Calculated properties

r²SCAN+U+rVV10 run on C2CoCs2O6 in #12 finished: atomic volume = 14.8 Å³/atom
r²SCAN+rVV10 run on sodium lead indium bromide Na2PbInBr5 in #36 finished: atomic volume = 32.6 Å³/atom
r²SCAN+rVV10 run on C13H17NO3 in #2 finished: atomic volume = 8.4 Å³/atom
r²SCAN+rVV10 run on potassium praseodymium neodymium selenide K2PrNdSe4 in #10 finished: atomic volume = 30.7 Å³/atom
DFT-r2SCAN run on AsCa2Cu2Sb in #187 finished: atomic volume = 21.6 Å³/atom
r²SCAN+U run on Sr3Fe2O5Cl2 in I4/mmm finished: atomic volume = 15.6 Å³/atom; vs observed: volume 15.40 Å³/atom (diffraction)
r²SCAN+U run on strontium manganese ruthenium oxide Sr4MnRuO8 in #123 finished: atomic volume = 13.4 Å³/atom
DFT-r2SCAN run on titanium niobium germanide TiNbGe in #129 finished: atomic volume = 16.4 Å³/atom
DFT-r2SCAN run on intermetallic Mg5Ti in #51 finished: atomic volume = 21.3 Å³/atom
r²SCAN+rVV10 run on barium calcium uranium sulfide Ba3CaU2S9 in #164 finished: atomic volume = 28.0 Å³/atom
DFT-r2SCAN run on intermetallic HfNiCu in #63 finished: atomic volume = 14.4 Å³/atom
r²SCAN+rVV10 run on bismuth zinc chloride BiZnCl5 in #15 finished: atomic volume = 29.3 Å³/atom